First-principles data

C11H13BrN2O in P21, No. 4 was studied in r2SCAN+rVV10 shifted to the HSE06 gap, where its index of refraction for b-polarized light (589 nm) equals 1.66, its n (λ = 589 nm, E at 30° to c) equals 1.70 and its refractive index at 589 nm in a direction 31° from the a axis equals 1.89. Within r2SCAN shifted to the HSE06 gap, Cs2KNp3O12 (cesium potassium neptunium oxide) in R-3m, No. 166 is found to have an index of refraction at 589 nm for light polarized perpendicular to the c-axis of 2.25 and a refractive index for 589 nm light polarised parallel to the c-axis of 2.01. BaBAsO5 in P3121, No. 152 was studied in r2SCAN shifted to the HSE06 gap, where its index of refraction at 589 nm for light polarized perpendicular to the c-axis equals 1.71 and its refractive index for 589 nm light polarised parallel to the c-axis equals 1.73. Measurements on Cu2ZnGeS4 (I-4) find a refractive index of 2.65 (at 886 nm, variable-angle spectroscopic ellipsometry). wurtzite-stannite CZGS was studied in r2SCAN shifted to the HSE06 gap, where its refractive index for 589 nm light polarised parallel to the a-axis equals 2.76, its index of refraction for b-polarized light (589 nm) equals 3.00 and its refractive index for 589 nm light polarised parallel to the c-axis equals 3.03. K5Nb(CN)8 in I-4, No. 82 was studied in r2SCAN shifted to the HSE06 gap, where its index of refraction at 589 nm for light polarized perpendicular to the c-axis equals 1.90 and its refractive index for 589 nm light polarised parallel to the c-axis equals 1.82. Nd3Tb(PO4)4 in Cm, No. 8 was studied in r2SCAN shifted to the HSE06 gap, where its n (λ = 589 nm, E at 41° to c) equals 1.72, its index of refraction for b-polarized light (589 nm) equals 1.73 and its refractive index at 589 nm in a direction 49° from the a axis equals 1.81. Within r2SCAN+rVV10 shifted to the HSE06 gap, C12H13N5O2 in P-1, No. 2 is found to have a n (λ = 589 nm, E at 38° to c) of 1.51, an index of refraction at 43° to the b-axis for a wavelength of 589 nm of 2.18 and an index of refraction at 48° to the b-axis for a wavelength of 589 nm of 2.24. Within r2SCAN shifted to the HSE06 gap, Si2BAs in I-42d is found to have an index of refraction at 589 nm for light polarized perpendicular to the c-axis of 3.60 and a refractive index for 589 nm light polarised parallel to the c-axis of 3.41. double perovskite NaPr2IrO6 was studied in r2SCAN shifted to the HSE06 gap, where its n (λ = 589 nm, E at 3° to c) equals 2.16, its refractive index n for 589 nm light polarised nearly normal to the b–c plane equals 2.36 and its index of refraction for b-polarized light (589 nm) equals 2.84. Within r2SCAN+rVV10 shifted to the HSE06 gap, C13H10BrN3O3 in P-1, No. 2 is found to have an index of refraction at 47° to the b-axis for a wavelength of 589 nm of 1.65, a n (λ = 589 nm, E at 19° to c) of 2.00 and a refractive index at 589 nm in a direction 21° from the a axis of 2.05. Within r2SCAN+rVV10 shifted to the HSE06 gap, C13H9IN2O6 in P-1, No. 2 is found to have a refractive index at 589 nm in a direction 40° from the a axis of 1.56, a n (λ = 589 nm, E at 37° to c) of 2.01 and a refractive index at 589 nm in a direction 51° from the a axis of 2.13. Rb2HgZrCl6 (rubidium mercury zirconium chloride) in R-3, No. 148 was studied in r2SCAN+rVV10 shifted to the HSE06 gap, where its index of refraction at 589 nm for light polarized perpendicular to the c-axis equals 1.91 and its refractive index for 589 nm light polarised parallel to the c-axis equals 1.89. Within r2SCAN shifted to the HSE06 gap, Cu4CoGe2S7 in C2, No. 5 is found to have a n (λ = 589 nm, E at 11° to c) of 4.04, a refractive index at 589 nm in a direction 19° from the a axis of 4.28 and an index of refraction for b-polarized light (589 nm) of 4.36. C8H7Br3N2O3 in P-1, No. 2 was studied in r2SCAN+rVV10 shifted to the HSE06 gap, where its index of refraction at 24° to the b-axis for a wavelength of 589 nm equals 1.58, its refractive index at 589 nm in a direction 25° from the a axis equals 1.87 and its n (λ = 589 nm, E at 19° to c) equals 1.91. C8H12O4S in P21, No. 4 was studied in r2SCAN+rVV10 shifted to the HSE06 gap, where its index of refraction for b-polarized light (589 nm) equals 1.61, its refractive index for 589 nm light polarised parallel to the c-axis equals 1.63 and its refractive index along a* (λ = 589 nm) equals 1.71. CaMg2WN4 (calcium magnesium tungsten nitride) in Pmn21, No. 31 was studied in r2SCAN shifted to the HSE06 gap, where its refractive index for 589 nm light polarised parallel to the a-axis equals 2.28, its index of refraction for b-polarized light (589 nm) equals 2.28 and its refractive index for 589 nm light polarised parallel to the c-axis equals 2.29. Fr3MoF8 (francium molybdenum fluoride) in I-42m, No. 121 was studied in r2SCAN+U shifted to the HSE06 gap, where its index of refraction at 589 nm for light polarized perpendicular to the c-axis equals 1.66 and its refractive index for 589 nm light polarised parallel to the c-axis equals 1.68. In experiments on AgInS2 (I-42d), the refractive index is 2.5 (chalcopyrite). chalcopyrite AIS was studied in r2SCAN shifted to the HSE06 gap, where its index of refraction at 589 nm for light polarized perpendicular to the c-axis equals 2.71 and its refractive index for 589 nm light polarised parallel to the c-axis equals 2.58. Within r2SCAN+rVV10 shifted to the HSE06 gap, FrCeSe2 (francium cerium selenide) in R-3m, No. 166 is found to have an index of refraction at 589 nm for light polarized perpendicular to the c-axis of 2.18 and a refractive index for 589 nm light polarised parallel to the c-axis of 2.11. Ce2Te4O11Cl2 in P-1, No. 2 was studied in r2SCAN shifted to the HSE06 gap, where its index of refraction at 27° to the b-axis for a wavelength of 589 nm equals 2.06, its refractive index at 589 nm in a direction 39° from the a axis equals 2.17 and its refractive index at 589 nm in a direction 56° from the a axis equals 2.28. Within r2SCAN shifted to the HSE06 gap, Na2PbO3 in C2/m is found to have a n (λ = 589 nm, E nearly ⊥ ab) of 2.04, an index of refraction for b-polarized light (589 nm) of 2.11 and a refractive index at 589 nm in a direction 3° from the a axis of 2.11. Within r2SCAN+rVV10 shifted to the HSE06 gap, cesium hexachlorotantalate(V) in C2/c, No. 15 is found to have a n (λ = 589 nm, E nearly ⊥ ab) of 1.99, an index of refraction for b-polarized light (589 nm) of 2.00 and a refractive index at 589 nm in a direction 3° from the a axis of 2.01. Within r2SCAN+rVV10 shifted to the HSE06 gap, NpHCl2 in P63/mmc, No. 194 is found to have an index of refraction at 589 nm for light polarized perpendicular to the c-axis of 2.07 and a refractive index for 589 nm light polarised parallel to the c-axis of 1.92. Within r2SCAN+rVV10 shifted to the HSE06 gap, CH5N3 in P212121, No. 19 is found to have a refractive index for 589 nm light polarised parallel to the a-axis of 1.75, an index of refraction for b-polarized light (589 nm) of 1.75 and a refractive index for 589 nm light polarised parallel to the c-axis of 1.56. Within r2SCAN+U shifted to the HSE06 gap, CaMgMnO4F in C2/c, No. 15 is found to have a refractive index n for 589 nm light polarised nearly normal to the b–c plane of 1.92, a n (λ = 589 nm, E at 4° to c) of 1.96 and an index of refraction for b-polarized light (589 nm) of 1.99. K2VSeS2 in P-1, No. 2 was studied in r2SCAN+rVV10 shifted to the HSE06 gap, where its refractive index at 589 nm in a direction 6° from the a axis equals 2.15, its n(589 nm, E nearly ⊥ ac) equals 2.39 and its n (λ = 589 nm, E nearly ⊥ ab) equals 2.80. Within r2SCAN+rVV10 shifted to the HSE06 gap, NaCeBrCl4 in C2/m, No. 12 is found to have a refractive index at 589 nm in a direction 32° from the a axis of 1.92, an index of refraction for b-polarized light (589 nm) of 1.96 and a n (λ = 589 nm, E at 46° to c) of 2.03. Within r2SCAN+rVV10 shifted to the HSE06 gap, C18H13ClN2O2 in P-1 is found to have a n (λ = 589 nm, E at 45° to c) of 1.56, a n (λ = 589 nm, E at 49° to c) of 2.23 and an index of refraction at 32° to the b-axis for a wavelength of 589 nm of 2.69. Within r2SCAN+U shifted to the HSE06 gap, BaTb2NiO5 in Immm is found to have a refractive index for 589 nm light polarised parallel to the a-axis of 2.06, an index of refraction for b-polarized light (589 nm) of 2.05 and a refractive index for 589 nm light polarised parallel to the c-axis of 2.09. Cu3Ga2(SeO3)6 in P21/c, No. 14 was studied in r2SCAN shifted to the HSE06 gap, where its n (λ = 589 nm, E at 43° to c) equals 1.93, its index of refraction for b-polarized light (589 nm) equals 1.95 and its refractive index at 589 nm in a direction 37° from the a axis equals 1.98. Within r2SCAN+rVV10 shifted to the HSE06 gap, C10H14N2O2S in P-1 is found to have an index of refraction at 32° to the b-axis for a wavelength of 589 nm of 1.64, a refractive index at 589 nm in a direction 37° from the a axis of 1.74 and a n (λ = 589 nm, E at 36° to c) of 1.78. C28H36O2S4Si2 in P-1, No. 2 was studied in r2SCAN+rVV10 shifted to the HSE06 gap, where its n (λ = 589 nm, E at 43° to c) equals 1.29, its n (λ = 589 nm, E at 47° to c) equals 1.53 and its index of refraction at 12° to the b-axis for a wavelength of 589 nm equals 2.13.